crystal & symmetry & case & experiment & theory & remark & result \\
\hline
CaCo2O4 & Pnma & - & - & r2SCAN & - & density 5.66 g/cm³; ΔE vs. competing phases 33 meV atom⁻¹; cohesive energy of the solid 5.16 eV per atom \\
Ta2NbAu2 & I4/mmm & - & - & the Boltzmann equation for a metal (on r²SCAN's electron-phonon coupling, with PBEsol's spin-orbit correction) & - & electron mean free path λ at room temperature (r2SCAN, with any SOC correction) 4.0 nm; phonon contribution to the electrical resistivity at room temperature 35.56 μΩ-cm; 300 K resistivity of 8-nm-wide square nanowires from r2SCAN, corrected for spin-orbit interaction where applicable 43.1 μΩ-cm; τ_Drude (300 K, r2SCAN, SOC-corrected where applicable) 8.5 fs; resistivity along the most resistive direction divided by that along the least resistive (r²SCAN, any spin-orbit correction included) 1.68; phonon-limited resistivity at room temperature along the most conductive direction (r2SCAN, with any spin-orbit correction) 30.75 μΩ-cm \\
Ca3VN3 & Cmcm & - & - & DD-RSH-CAM & - & calculated difference between the lowest direct and fundamental band gaps (E_dir − E_g) in DD-RSH-CAM 0.00 eV \\
BeHgGe2As4 & I-4 & - & - & r2SCAN & - & modulus of rigidity 42 GPa; E 105 GPa \\
Ta4FeGe & P4/nbm & spin polarization neglected & - & r2SCAN & - & formation energy per atom -0.2 eV per atom \\
InSb4Te7 & P-3m1 & - & - & r²SCAN+rVV10 & - & formation energy per atom -0.2 eV per atom \\
Sb3SeS3 & P-1 & - & - & r²SCAN+rVV10 & - & density 4.64 g/cm³; ΔE vs. competing phases 97 meV atom⁻¹; cohesive energy of the solid 3.10 eV per atom; DOS at the Fermi level 0.16 per eV per atom \\
Nd4O4Se3 & Amm2 & - & density = 6.86 g/cm³ (X-ray density) & HSE06+D3 & - & density 6.89 g/cm³; ΔE vs. competing phases -19 meV atom⁻¹ \\
MgCdTe2 & P-4m2 & temperature: 300, mass of: Cd, mass: 65.4 & - & Boltzmann equation in r²SCAN+rVV10, with Cd's mass set to 65.4 & - & average lattice thermal conductivity at room temperature (BTE, r2SCAN) with the atomic mass of one element changed 7.84 W m-1 K-1; lattice thermal conductivity along the most conductive direction at room temperature (BTE, r2SCAN, atomic mass of one element changed) 7.98 W m-1 K-1; lowest directional κ_L at room temperature (r2SCAN, phonon BTE, mass of one element altered) 7.55 W m-1 K-1; lattice thermal conductivity anisotropy κ_max/κ_min at room temperature with one element's mass changed (BTE, r2SCAN) 1.06; direction-averaged κ_L at room temperature without isotope scattering (r2SCAN phonon BTE, modified atomic mass for one element) 8.06 W m-1 K-1; mean fractional linewidth ⟨Γ/ω⟩ at room temperature from the phonon BTE (r2SCAN, one element assigned a different mass) 1.24 % \\
cubic perovskite NaMoO3 & - & - & - & r2SCAN & the magnetic order is undecided & maximum local magnetic moment 0.09 μ_B; magnetisation μ_0M 0.03 T; magnitude of the spin polarization at the Fermi level 5 %; E(lowest non-FM order) − E(FM) 1 meV per magnetic atom \\
InTi3N2 & P63/mmc & - & - & r2SCAN & - & phonon-limited resistivity at room temperature along the most conductive direction (r2SCAN, with any spin-orbit correction) 74.67 μΩ-cm \\
NbO2 & P21/c & - & NbO2 (I41/a): bulk modulus = 235 GPa & r²SCAN+rVV10 & - & bulk modulus B 234 GPa \\
wurtz-stannite AgCd2GaS4 & - & - & - & r²SCAN+rVV10 & - & phononic thermal conductivity κ_ph parallel to the crystallographic a axis at room temperature from the BTE at the r2SCAN level 1.80 W m-1 K-1; b-axis κ_l at room temperature obtained by solving the BTE with the r²SCAN functional 1.62 W m-1 K-1; κ_ph ∥ c (300 K, BTE, r2SCAN) 1.89 W m-1 K-1; phonon mean free path at which the normalized cumulative κ_L reaches 0.5 (BTE with r2SCAN, T = 300 K) 64.9 nm; isotope-pure κ_ph at room temperature, averaged over directions (BTE, r2SCAN) 1.78 W m-1 K-1; 4ph share of heat-carrying phonon scattering at room temperature in vdW-corrected r2SCAN 26.8 % \\
Sc2ZrN3 & C2/m & - & - & r2SCAN & - & electrical resistivity at 300 K 11 μΩ-cm \\
Ho2Cu4As5 & I4/mmm & - & - & phonons alone in r²SCAN, at 300 K & - & electron mean free path λ at room temperature (r2SCAN, with any SOC correction) 7.3 nm; resistivity due to phonon scattering at room temperature, calculated with the r2SCAN functional and any correction for spin-orbit interaction 31.74 μΩ-cm \\
BaGe2P2 & P4_2mc & - & volume = 24.66 Å³/atom (diffraction) & r²SCAN+rVV10 & - & cell volume per atom 25 Å3/atom \\
Zn3Al2Te6 & C2 & - & - & r²SCAN+rVV10 & - & cell volume per atom 30 Å3/atom \\
olivine-type CaMgGeO4 & - & - & - & r2SCAN & - & lattice thermal conductivity along the most conductive direction at room temperature (BTE, r2SCAN) 7.96 W m-1 K-1 \\
ThNbSi3 & P6_3/mmc & - & - & r2SCAN & - & minimum over directions of the r2SCAN phonon-limited resistivity ρ at room temperature 18.20 μΩ-cm \\
gadolinium orthovanadate & I4_1/amd & (310) surface & - & r2SCAN & - & surface energy σ 0.8 J/m2 \\
Hf2TiN2 & C2/m & - & - & r²SCAN with the coupling to phonons & - & γ (r2SCAN) 6.43 mJ/(mol K²) \\
Ba3GaO5 & I4/mcm & - & - & r2SCAN & - & density 6.02 g/cm³; ΔE vs. competing phases 57 meV atom⁻¹; cohesive energy of the solid 5.09 eV per atom; DOS at the Fermi level 0.58 per eV per atom \\
ScRu2Al & P4/mmm & - & - & phonons alone in r²SCAN, at 300 K & - & electron mean free path λ at room temperature (r2SCAN, with any SOC correction) 6.2 nm; phonon contribution to the electrical resistivity at room temperature 13.10 μΩ-cm \\
SrZn2As2 & P-3m1 & - & - & ensemble Monte Carlo (on r²SCAN's valleys corrected by HSE06) & with couplings borrowed from higher states & electron drift velocity at 100 kV/cm 0.79 10⁷ cm/s \\